Computed values

Within hybrid DFT (HSE06), Ca$_2$Co$_3$Au (space group R$\bar{3}$m) (under biaxial strain of -2% in the (10$\bar{1}$0) plane) is found to have a total magnetic moment per atom of 0.72 μ_B/atom.
Within DFT (PBEsol), NbCoGa$_2$ (space group P4/mmm) (under uniaxial strain of -1% in the [100] direction) is found to have a total magnetic moment per atom of 0.07 μ_B/atom.
MnN (space group P$\bar{6}$2m) was studied in DFT-LDA, where its total magnetic moment per atom equals 0.14 μ_B/atom.
Within LDA+SOC, Ni2PdIn (space group P4/mmm) is found to have a total magnetic moment per atom of 0.12 μ_B/atom.
Within DFT (r2SCAN), MnFeCo$_2$Ni$_8$ (space group Fmm2) is found to have a total magnetic moment per atom of 1.31 μ_B/atom.
In experiments on Fe (Im-3m), the saturation moment per atom is 2.22 μB (magnetization). Within LAK, A15 Fe (space group Pm-3n) is found to have a total magnetic moment per atom of 2.71 μ_B/atom.
BaIrSiO$_6$ (space group P312) (under uniaxial strain of +2% in the [11$\bar{2}$0] direction, other dimensions fixed) was studied in hybrid DFT (HSE06), where its total magnetic moment per atom equals 0.33 μ_B/atom.
Within hybrid DFT (HSE06), Y3TiO (space group Pm-3m) is found to have a total magnetic moment per atom of 0.63 μ_B/atom.
Within hybrid DFT (HSE06), BeCuF$_4$ (space group P2$_1$/c) is found to have a total magnetic moment per atom of 0.17 μ_B/atom.
Ti$_3$WAu$_2$ (space group P4/mmm) was studied in vdW-DF-cx (remark: doubtful), where its total magnetic moment per atom equals 0.15 μ_B/atom.
Within hybrid DFT (HSE06), Mn$_2$CoPt$_9$ (space group P$\bar{3}$m1) (remark: not the ground state) is found to have a total magnetic moment per atom of 1.11 μ_B/atom.
Hf$_2$ZrVN$_4$ (space group P4mm) was studied in v2-sregTM (remark: not the ground state), where its total magnetic moment per atom equals 0.24 μ_B/atom.